According to r²SCAN, InCr(BO3)2 (R-3) has a free path beyond which half of the heat is carried at 300 K by the Boltzmann equation in r2SCAN of 105.0 nm, a share of the heat-carrying phonons' scattering that is by four-phonon collisions at 300 K by the Boltzmann equation in r2SCAN of 3.2 % and a rise in the lattice thermal conductivity in r2SCAN at 300 K with one isotope of each element of 0.9 %.
According to r²SCAN, the (130) surface plane of Co₂Ni₃Th (Cmmm, #65) has a work function of 3.83 eV.
According to Meep, on r2SCAN with the gap of HSE06, RbSe₂Tb (R3̄m, #166) (gap: HSE06, wavelength: 354, period: 100, width: 30, height: 150) has a wire-grid extinction ratio at 354 nm of 3.7 dB and a wire-grid transmittance at 354 nm of 90 %.
According to r²SCAN, CaN₃Nb₂ (P6₃/mcm, #193) has a volume of 11.4 Å³ per atom.
According to r²SCAN, the (013) surface plane of AlReSc (Imma, #74) has a work function of 4.21 eV.
At the r2SCAN+rVV10, quasi-harmonic to first order level, As₆Sn₂Sr₅ (Pbam, #55) shows a mean linear thermal expansion at 300 K by r2SCAN of 13.3 10⁻⁶/K, a mean linear thermal expansion from 300 to 1000 K by r2SCAN of 13.7 10⁻⁶/K, a mean Grüneisen parameter at 300 K by r2SCAN of 1.28 and a thermal pressure coefficient at 300 K by r2SCAN of 1.78 MPa/K.
At the r2SCAN+rVV10 level, the (111̄) surface plane of Au₂Sb₂Sr (P2₁/m, #11) shows a work function of 4.04 eV.
According to r2SCAN, for the best-conducting or the mean polarisation, Ga₄Ni₄Y₃ (Immm, #71) (remark: above a zero of ε1 at 3.87 eV that is too damped to count) has an energy of the lowest plasmon for the best-conducting or the mean polarisation of 14.41 eV.
According to r²SCAN, BiZr₅ (C2/m, #12) has a volume of 23.4 Å³ per atom.
According to HSE, double perovskite MgO₆OsSr₂ has a net moment of 0.00 μB per atom.
At the r2SCAN, for the best-conducting or the mean polarisation level, Y2NiB10 (Pbam) (remark: above a zero of ε1 at 1.62 eV that is too damped to count) shows an energy of the lowest plasmon for the best-conducting or the mean polarisation of 20.10 eV.
According to Slack's formula on r2SCAN's elastic constants, chalcopyrite MgP₂Sn has a lattice thermal conductivity at 300 K by Slack's formula of 4.6 W/(m K).
According to Meep, on r2SCAN with the gap of HSE06, HfN₄Ti₂ (Pnma, #62) has a wire-grid extinction ratio at 193 nm of 31.4 dB and a wire-grid transmittance at 193 nm of 25 %.
At the r²SCAN level, CuSi₂Zr (P4/nmm, #129) shows a shear modulus of 93 GPa and a Young's modulus of 227 GPa.
At the r²SCAN level, the (101) surface plane of SSbSm (P4/nmm, #129) (remark: 4f levels left out) shows an ionization potential of 4.86 eV.
According to r2SCAN+rVV10, rocksalt SSn has a net moment of 0.00 μB per atom.
According to r2SCAN, without spin-orbit coupling, over all directions, CaMoN₃ (C2/m, #12) has a mean electron mass of 2.78 electron masses.
According to r2SCAN+rVV10, La₃Sb₂Te (Immm, #71) has a shear modulus of 33 GPa and a Young's modulus of 83 GPa.
At the r2SCAN+rVV10 level, the (100) surface plane of Bi₃S₆Sc (P2₁/m, #11) shows a surface energy of 0.34 J/m².
According to r²SCAN, Ni₃RhSi₄ (Pm, #6) has an energy of formation of -0.56 eV per atom.
According to phonons alone in r2SCAN, at 300 K, N₅Zr₆ (C2/m, #12) has a mean free path of electrons at 300 K in r2SCAN, with any correction for spin-orbit coupling of 4.2 nm and a phonon-limited resistivity at 300 K of 42.47 μΩ cm.
At the r²SCAN level, Ba₆Ga₂O₁₀ (I4/m, #87) shows a density of 5.80 g/cm³, an energy above competing phases of 28 meV/atom and a cohesive energy of 5.12 eV/atom.
At the r2SCAN, from the Fermi surface level, CoPSc₂ (Amm2, #38) shows a mean plasma frequency of 2.31 eV.
According to r²SCAN, PW₃ (I4̄2m, #121) has a net moment of 0.00 μB per atom.
At the r2SCAN, from the Fermi surface level, Cr3GaC2 (P63/mmc) shows a mean plasma frequency of 3.30 eV.
According to strained cells' levels (r2SCAN, without spin-orbit coupling), Cu₃La₃Sb₄ (I4̄3d, #220) has an electrons' deformation potential of 1.6 eV.
At the a fit to the RPA's screening (on r2SCAN's bands) level, Lu₂O₅Zr (C2/c, #15) shows an inverse range of the screening of 1.42 Å⁻¹.
At the r2SCAN+rVV10 level, BeCl₃Cs (R3m, #160) shows a volume of 28.2 Å³ per atom.
Experiment gives O2Sn (Pbcn) a bulk modulus of 208 GPa (powder, X-ray diffraction in a diamond anvil cell). According to r²SCAN, alpha-PbO2-type O₂Sn has a bulk modulus of 200 GPa.
Experimentally, Fe2O4Si (Pnma) has an electronic permittivity of 3.35 (along a, 295 K, oscillator fit to polarized infrared reflectance). At the r2SCAN+U with independent particles and r2SCAN+U's gap level, Fe₂O₄Si spinel shows a spread of the onset of absorption between polarisations of 0.44 eV, an electronic permittivity by independent particles of 3.88, an absorption coefficient at 589 nm of 0.00 per μm and a limiting solar efficiency of a film 30 nm thick of 1.56 %.
At the r2SCAN+U level, B₄Ni₃O₁₀Zn (P1, #1) (remark: without scattering by spins) shows a lattice thermal conductivity along a at 300 K by the Boltzmann equation in r2SCAN+U of 6.80 W/(m K), a lattice thermal conductivity along b at 300 K by the Boltzmann equation in r2SCAN+U of 4.04 W/(m K), a lattice thermal conductivity along c at 300 K by the Boltzmann equation in r2SCAN+U of 4.20 W/(m K), a lattice thermal conductivity in its best direction at 300 K by the Boltzmann equation in r2SCAN+U of 7.04 W/(m K) and a mean lattice thermal conductivity with one isotope of each element at 300 K by the Boltzmann equation in r2SCAN+U of 5.17 W/(m K).
According to r²SCAN, As₂CaZn₂ (P3̄m1, #164) has a net moment of 0.00 μB per atom.